DFT results

With DD-r²SCANH, we obtain for SnPbMg2Te4 [Pmm2] a calculated band-gap energy of 0.82 eV. Calculations on Y4Se5S [P-1] with HSE06 yield a calculated band-gap energy of 2.12 eV. Calculations on Cs4Si2As3P [Cm] with GW (G₀W₀@r²SCAN) yield a calculated band-gap energy of 2.22 eV. With r2SCAN, we obtain for TaRb2F4 [Fmmm] a calculated band-gap energy of 0.00 eV. Calculations on Sn2InTi6 [P-62m] with HSE06 yield a calculated band-gap energy of 0.00 eV. With LDA, we obtain for IrO3 [R-3c] a calculated band-gap energy of 0.00 eV. With LDA (VWN), we obtain for RbAsTe2 [R3m] a calculated band-gap energy of 0.62 eV. Measurements on unstrained HfN (Fm-3m) find a band gap of 0 eV (a metal, no gap). With vdW-DF3-opt2, we obtain for rock salt HfN [Fm-3m] (+5.4% shear strain between [001] and [110]) a calculated band-gap energy of 0.00 eV. With WC, we obtain for VRb2F4 [I4/mmm] (+0.5% biaxial strain in the (001) plane) a calculated band-gap energy of 1.10 eV. Calculations on scheelite-type WBaO4 [I41/a] (-3% biaxial strain in the (001) plane, other dimensions held) with HSE06 yield a calculated band-gap energy of 6.36 eV. Calculations on PtCuMnSc [F-43m] with rMS-RPBEl yield a calculated band-gap energy of 0.00 eV. Calculations on CaCuCN [P4/nmm] with vdW-DF3-opt2 yield a calculated band-gap energy of 0.00 eV. With HSE06, we obtain for tetragonal SiS2 [I-42d] (+1.12% shear strain between [110] and [001]) a calculated band-gap energy of 4.24 eV. With HSE06, we obtain for CdZn5Te5Se [Cm] a calculated band-gap energy of 1.64 eV. With HSE06, we obtain for NaO3 [P21] (+1% uniaxial strain along [001], other dimensions held) (remark: doubtful: it relaxed to a cell whose proportions differ from the given one's by over 8%) a calculated band-gap energy of 0.00 eV. With HSE06, we obtain for GaBP2 [P-4m2] a calculated band-gap energy of 1.21 eV.